Calculated properties

Formula, Space group, System, Theory, Remark, Result, measured
triclinic Pb10S8TeSe, P-1, -, GGA-PBE, -, ΔH_mix relative to Pb5S4Se (C2/m) and Pb5S4Te (C2/m) 1.914 meV per atom, -
trigonal AlKGeO4, P31c, -, GGA-PBEsol, -, ⟨ε∞⟩ 2.647; long-wavelength index of refraction (isotropic average) 1.627, -
hcp Ir, P63/mmc, "neutral O interstitial, 36-atom cell, from the pure elements", GGA-PBE, -, defect formation energy 3.0 eV, -
rhombohedral GaInO3, R-3, "(0001) facet, 14.3 Å film", r²SCAN, -, specific surface energy 1.3 J m-2, -
cubic Zr6PbSnO8F12, F-43m, -, SevenNet-0 (machine-learned potential), -, vt (polycrystal) 3.225 km s⁻¹; Debye temperature (elastic) 467.8 K, -
rhombohedral Pt3Ca2O8, R-3m, -, GGA-PBE, -, Hill-averaged shear modulus GH 43.56 GPa; polycrystalline Young's modulus (Hill) 116.4 GPa; C11 224.1 GPa; C12 103.7 GPa; C13 73.95 GPa; C33 150.3 GPa, -
cubic RuVSi, F-43m, "(110) facet, 6.0 Å film", GGA-PBEsol, -, specific surface energy 2.2 J m-2, -
rhombohedral SnGeSeTe, R3m, -, MACE-MPA-0 (machine-learned potential), -, Hill-averaged shear modulus GH 13.57 GPa; polycrystalline Young's modulus (Hill) 35.11 GPa; C11 64.06 GPa; C12 20.14 GPa; C13 22.00 GPa; C33 26.04 GPa, -
monoclinic diantimony trisulfide, C2/m, "bromine at the sulfur position (Br_S) (3-fold site), 1 in 18", PET-OMat-S+D3(BJ) (machine-learned potential), -, energy of substitution -0.1 eV, -
tetragonal TiGeO4, I41/a, "(001) facet, 5.1 Å film", GGA-PBEsol, -, average nearest-neighbor distance 1.814 Å; vertical distance between the film's topmost and bottommost nuclei 4.224 Å; min. internuclear distance 1.781 Å, -
orthorhombic Sn2ZnO5, Cmcm, "(001) facet, 15.6 Å film", LAK, -, electron affinity (EA) 5.6 eV, -
monoclinic zinc tungsten oxide, P2/c, "(001) facet, 4.9 Å film", GGA-PBEsol, -, electron affinity (EA) 4.0 eV, -
β-cristobalite SiO2, I-42d, "(110) surface, 5.3 Å film", PBE+D3(BJ), -, VBM depth below vacuum 7.4 eV, SiO2 (amorphous): ionisation energy 9.4 eV
orthorhombic NbW, Cmmm, "(010) facet, 4.6 Å film", GGA-PBE, -, work function Φ 4.5 eV, -
hexagonal Hg2La, P6/mmm, "neutral lanthanum-site vacancy (V_La), under -1% of biaxial strain in the (0001) plane, 36-atom cell", r2SCAN+D4, -, electronic DOS in a window of about ±0.4 eV centered on the Fermi energy 0.654 states/eV per atom, -
triclinic Se5S4, P1, -, PBE+D3(BJ), doubtful, hole conductivity effective mass (directional harmonic mean) 0.389 m0, -
tetragonal lanthanum orthoniobate, I41/a, "(001) facet, 11.7 Å film", rev-vdW-DF2, -, electron affinity (EA) 3.2 eV, -
orthorhombic BaLi2Si, Pmmn, "(100) facet, 4.7 Å film", PW91, -, VBM depth below vacuum 1.7 eV, -
trigonal Mo4S7Se, P3m1, "rhenium at the molybdenum position (Re_Mo) (site 3 of 4), 1 in 16", PBE+D3(BJ), -, energy of substitution 1.6 eV, -
TiTe2, C2/m, -, PBE+D3(BJ), -, mean atomic volume 25 Å^3/atom, TiTe2 (P-3m1): volume 26.76 Å³/atom (diffraction)
indium monophosphide, -, "(110) facet, 4.2 Å film", GGA-PBE, -, average nearest-neighbor distance 2.507 Å; vertical distance between the film's topmost and bottommost nuclei 2.576 Å; min. internuclear distance 2.507 Å, -
δ-dinickel silicide, -, "(100) facet, 9.8 Å film", GGA-PBEsol, -, electronic DOS in a window of about ±0.2 eV centered on the Fermi energy 0.481 states/eV per atom, -
rhombohedral Pt2Ti2GeSi, R3m, "zirconium at the titanium position (Zr_Ti) (10-fold site), under -0.8% of biaxial strain in the (0001) plane ({111} on the underlying cubic axes), 1 in 8", GGA-PBE, -, unit cell dimension a 4.168 Å; lattice constant c 20.91 Å; average distance from the dopant site to its 10 nearest neighbors 2.854 Å; volume change per atom 0.857 %, -
cubic Al4Sb3As, P-43m, -, GGA-PBE, -, bulk modulus 52 GPa, -